formula  space group  case  functional  remark  result  measured
HfNb2C2  R-3m  -  optB88-vdW  doubtful: it includes the strain energy of another functional's geometry  energy of formation -0.79 eV per atom  -
Ca2HgF6  Immm  -  PBEsol  without LO-TO splitting  top optical phonon 367 cm⁻¹  -
Zr5Hg  P4/mmm  -  LDA  -  lowest optical phonon at the zone centre (negative if imaginary) 51.93 cm⁻¹  -
PtRh4Au4  I4/mmm  -  PET-OMat-S (machine-learned potential)  -  shear modulus (Hill average) 51.77 GPa; Young's modulus (Hill average) 141.3 GPa; elastic constant C11 259.1 GPa; elastic constant C12 114.4 GPa; elastic constant C13 150.4 GPa; elastic constant C33 219.9 GPa  -
AgNi2AlO4  I-42m  under biaxial strain of +2.4% in the (110) plane, other dimensions fixed  PBEsol  -  largest spin moment on one atom 1.498 μB; energy relative to the unstrained cell 12.19 meV/atom; mean in-plane stress, positive in tension 6.703 GPa  -
BaMg2Sb2  I4/mmm  -  r²SCAN  -  volume 31.0 Å³ per atom  BaMg2Sb2 (P-3m1): volume = 31.92 Å³/atom (diffraction)
VFe4AlGe2  R-3m  -  r²SCAN  -  energy of formation -0.07 eV per atom  -
Hf2TiAlC4  Pmmm  -  SevenNet-l3i5 (machine-learned potential)  -  energy of formation -0.51 eV per atom  -
MgZn3S4  P-4m2  -  r²SCAN  without LO-TO splitting  top optical phonon 404 cm⁻¹  -
Sr4Ga2Al  R-3m  -  SevenNet-0 (machine-learned potential)  -  energy of formation -0.22 eV per atom  -
YZrAs2  C2/m  -  PBEsol  -  volume 21.5 Å³ per atom  -
Sr2Ru2NiIrAs4  C222  -3.6% biaxial strain in the (010) plane  r²SCAN+SOC  -  density of states within about 0.2 eV of the Fermi level 0.445 states/eV per atom; energy relative to the unstrained cell 26.70 meV/atom; mean in-plane stress, positive in tension -6.373 GPa  -
SnPb2SiO8  C2/m  -  PBEsol  without LO-TO splitting  top optical phonon 708 cm⁻¹  -
aluminum tantalate  I41/a  -  GW (G0W0@r²SCAN)  -  calculated smallest direct gap 5.482 eV  -
CsSnF2Br  Cm  -  DD-PBE0  -  calculated smallest direct gap 5.100 eV  -
Al5As2Bi3  R3m  -  r²SCAN  -  lowest optical phonon at the zone centre (negative if imaginary) 30.05 cm⁻¹  -